DFT results

| Crystal | Symmetry | System | Theory | Result | expt. |
|---|---|---|---|---|---|
| BaCuGaSn2 | I4mm | - | HSE06 hybrid DFT | atomic volume 24.9 Å³/atom | - |
| tetragonal Ag2 Al1 Ba1 Mg1 | I$\bar{4}$m2 | - | HISS | lowest zone-center optical phonon frequency (negative if imaginary) 76.91 cm-1 | - |
| rhombohedral C1 Cs1 P1 | R3m | - | PET-OMat-S (machine-learned potential) | atomic volume 42.6 Å³/atom | - |
| trigonal S3 Ta1 Te1 W1 | P3m1 | - | rVV10 | K$_{0}$ 55 GPa | - |
| cubic C1 Si1 Zr3 | Pm$\bar{3}$m | - | DFT (PBEsol) | near-Fermi-level density of states (DOS, window half-width ≈ 0.2 eV) 0.766 states/eV per atom; Voigt–Reuss–Hill shear modulus 32.70 GPa; Young's modulus E in the Hill approximation 91.49 GPa; C$_{11}$ 220.3 GPa; C$_{12}$ 116.4 GPa; C$_{44}$ 23.77 GPa | - |
| rock-salt ZrN | - | uniaxial strain ∥ [001]: +2.4% | r2SCAN meta-GGA | atomic volume 12.2 Å³/atom | unstrained ZrN (Fm-3m): volume = 11.99 Å³/atom (diffraction) |
| trigonal Br6 Lu1 Rb1 Zn1 | P312 | - | HSE06 hybrid DFT | electron band mass 0.55 m0 | - |
| trigonal ordered Ga$_{0.75}$Al$_{0.25}$As$_{0.5}$Sb$_{0.5}$ | P3m1 | (11$\bar{2}$0)-plane biaxial strain: -1% | DFT (PBEsol) | a 4.134 Å; lattice parameter c 13.54 Å; crystal density 5.172 g/cm3; mean NN distance 2.506 Å; minimum first-shell coordination distance d$_{min}$ of Sb 2.579 Å; distance from antimony to the furthest atom in its first coordination sphere 2.638 Å | - |
| TiRuAl2 | F-43m | - | DFT (PBEsol) | K$_{0}$ 172 GPa | - |
| tetragonal Ga2 Mg1 Sc3 | P4/mmm | - | HSEsol | computed energy gap 0.00 eV | - |
| AsSeBr | P21/m | - | HSE06+D3 | crystal density 4.768 g/cm3; mean NN distance 2.569 Å; a 6.468 Å; length of lattice vector b 3.779 Å; lattice parameter c 6.664 Å; β (conventional cell) 91.41 degrees | - |
| NbMo4Pt2Rh | P-4m2 | - | DFT (PBEsol) | E$_{form}$ -0.23 eV per atom | - |